Calculated properties

crystal	space group	system	functional	remark	cell volume per atom [Å³/atom]	experimental value
Ta5Ti2	I4/mmm	-	DFT (r2SCAN)	-	18	-
RhSn2	I4/mcm	+1% biaxial strain in the (001) plane	DFT (PBEsol)	-	20	unstrained RhSn2 (I4/mcm): volume 19.37 Å³/atom (diffraction)
CuMn4C2As	P-6m2	-	HISS	doubtful	13	-
cubic CaSiO3 perovskite	-	-	WC	-	9	CaSiO3 (P-1): volume 12.18 Å³/atom (diffraction)
InAg	Pm-3m	-	DFT (LDA)	-	19	-
HfTe	P-6m2	-	DFT (LDA)	-	22	-
Sn4CuAu2	R-3m	-	hybrid DFT (HSE06)	-	23	-
AlCu2Ti	P4/mmm	-	DFT (r2SCAN)	-	14	AlCu2Ti (Fm-3m): volume 13.66 Å³/atom (diffraction)
MgCd2SSe2	Imm2	-	B3PW91	-	27	-
Sn2Pb3MgSe6	P3m1	-2% uniaxial strain along [11-20]	DFT (LDA)	-	25	-
β-Ca3N2	-	-	N12	-	18	-
Sc2GeO5	C2/c	+2% uniaxial strain along [010]	DFT (PBEsol)	-	13	unstrained Sc2GeO5 (C2/c): volume 12.69 Å³/atom (diffraction)
CdAg2GeSe2Te2	Fmm2	-	DFT (PBEsol)	-	28	-
FeCs2Se2O6	R-3m	-	DFT (r2SCAN)	-	18	-
2H-NiBaO3	-	-	WC	-	13	volume 13.20 Å³/atom (diffraction)
Sn4SiCGe4	P1	+1% biaxial strain in the (001) plane	optPBE-vdW	-	25	-
HgZn4S2Te3	Cm	-	Stillinger-Weber (force field)	-	26	-
W2TiHfSi4	Pmmm	-	MACE-MPA-0 (machine-learned potential)	-	15	-
famatinite-type Cu3SbSe4	-	-	DFT (PBEsol)	-	22	volume 22.59 Å³/atom (diffraction)
ZrHfSi2O8	P422	-	DFT (PBEsol)	-	10	-
PtCo8Nb3	P3m1	-	PET-OMat-S (machine-learned potential)	-	13	-
Mo3S4	R-3	-	MACE-MPA-0 (machine-learned potential)	-	19	volume 18.99 Å³/atom (diffraction)
Cd2Si2PAs3	Cm	P1 order with 50% unlike pairs	PET-OMat-S (machine-learned potential)	-	24	-
MnRbCs2O4	Imm2	spins parallel	DFT (r2SCAN)	-	23	-